Calculated properties

compound	symmetry	system	theory	result	experimental value
Pb4Zn2SeTe5	Pm	-2.4% biaxial strain in the (010) plane, other dimensions held	DFT-PBE	calculated lowest direct band-gap energy E_dir 0.776 eV	-
PtPdCo2Si4	Pm	-1% uniaxial strain along [010]	DFT-PBE	largest Pt–ligand distance in the first coordination shell 2.930 angstrom; avg. transverse strain εT 0.376 %	-
K2MnS2	Ibam	on the lattice of Rb2MnS2	DFT-r2SCAN	magnetic moment per atom 1.00 μB/atom	-
WSe3	P4/ncc	-	PET-MAD-S 1.6 (machine-learned potential)	lowest optical phonon frequency at Γ (imaginary shown as negative) -43.26 cm⁻¹	-
C15 NbCr2	Fd-3m	+2% biaxial strain in the (001) plane	SevenNet-l3i5 (machine-learned potential)	volume 14.2 Å³ per atom	unstrained NbCr2 (Fd-3m): volume 14.13 Å³/atom (diffraction)
theta-Al2O3	C2/m	-4.5% biaxial strain in the (001) plane	SevenNet-l3i5 (machine-learned potential)	energy relative to the unstrained structure 42.53 meV atom⁻¹; average in-plane stress (tensile positive) -13.88 GPa	-
MgZnGa	I-4m2	-	DFT-PBEsol	volume 20.7 Å³ per atom	-
CoB	Pnma	-	DFT-PBE	density ρ 7.487 g/cm3; mean nearest-neighbour (NN) spacing 1.961 angstrom; length of lattice vector a 5.160 angstrom; lattice parameter b 3.061 angstrom; lattice parameter c 3.918 angstrom; Co-site bond length averaged over the 7 nearest neighbours 2.112 angstrom	density 7.25 g/cm³ (291 K), a = 5.25, b = 3.042, c = 3.956 Å (powder X-ray diffraction, on the paper's own axes)